First-principles data

According to SevenNet-0 (machine-learned potential), the (100) surface of WGe2 (I4/mmm) (11.6 Å film) has a surface energy γ of 1.10 J m⁻². At the GGA-PBE level, the (10-11) facet of Al2SrSi2 (P-3m1) (6.5 Å thick film) shows an ionization potential of 4.13 eV. At the GGA-PBEsol level, the point defect Se_P (next to 6 Ba and 3 Li) in BaLiP (P-62m) (Se doping level: 11.1%) shows a unit-cell parameter a of 7.543 Å, a c of 4.532 Å, an average bond length at the dopant site (9 nearest neighbors) of 3.199 Å and an atomic volume change ΔΩ/Ω_0 of -0.031 %. As measured, AlAgTe2 (I-42d) has a volume of 29.31 Å³/atom (diffraction). According to GGA-PBE, AlAgTe2 (Fdd2) has a volume per atom of 31.4 Å³/atom. Experimentally, bulk SnO2 (P42/mnm) has a band gap of 3.5 eV (approximate). At the GGA-PBE level, the (001) facet of pyrite-type SnO2 (Pa-3) (7.7 Å thick film) shows a calculated smallest direct gap of 0.731 eV. At the GGA-PBE level, the (11-20) facet of Zn2SrSb2 (P-3m1) (9.1 Å thick film) shows an EA of 3.09 eV. According to GGA-PBEsol, the (001) facet of monoclinic CrSrO4 (3.4 Å thick film) (remark: doubtful) has a surface energy γ of 0.33 J m⁻². At the PBE+D3(BJ) level, the point defect Bi_Te^{×} (site 3 of 6) in Bi5SbTe9 (Cm) (30-atom host supercell) shows a mean radial displacement of the defect's first coordination shell (positive outward) of -0.062 Å and a largest atomic shift in the host crystal of 0.076 Å.